[WC] delta′-NNb (space group P6₃/mmc), +2% biaxial strain in the (0001) plane, other dimensions held: theoretical band gap = 0.00 eV; vs lab value: unstrained NNb (δ, cubic, Fm-3m): band gap 0 eV (a metal, no gap)
[AM05] layered alpha-AlLiO₂: theoretical band gap = 6.24 eV
[PBEsol+D3(BJ)] zinc-blende AlP: theoretical band gap = 1.46 eV; vs lab value: band gap 2.45 eV (300 K, indirect)
[r2SCAN] omega-phase Ti, -0.5% biaxial strain in the (0001) plane: theoretical band gap = 0.00 eV; vs lab value: unstrained Ti (hexagonal): band gap 0 eV (a metal, no gap)
[HSE06] zinc-blende CdSe: theoretical band gap = 1.23 eV; vs lab value: band gap 1.7 eV (zincblende, 300 K)
[PBEsol+D3(BJ)] rhombohedral N₂SiZn (space group R3m), +4.5% biaxial strain in the (11-20) plane: theoretical band gap = 0.20 eV
[GLLB-SC] rosiaite (O₆PbSb₂): theoretical band gap = 3.40 eV; vs lab value: band gap 3.54 eV (powder, UV-vis diffuse reflectance)
[HSEsol] monoclinic InO₇ScSi₂ (space group C2): theoretical band gap = 5.36 eV
[HSE06@PBE] rock-salt ClNa: theoretical band gap = 6.49 eV; vs lab value: band gap 8.4 eV (rocksalt, 80 K, direct, Γ15(3/2)-Γ1 interband threshold, optical absorption)
[GW (G0W0@PBE)] trigonal ordered Mg₀.₅Cd₀.₅S (space group P3m1): theoretical band gap = 3.18 eV
[r2SCAN] rhombohedral BaF₆Ti (space group R3̄m), on the lattice of BaGeF6: theoretical band gap = 5.02 eV
[PBEsol] tetragonal Co₂IrMo (space group P4/mmm): theoretical band gap = 0.00 eV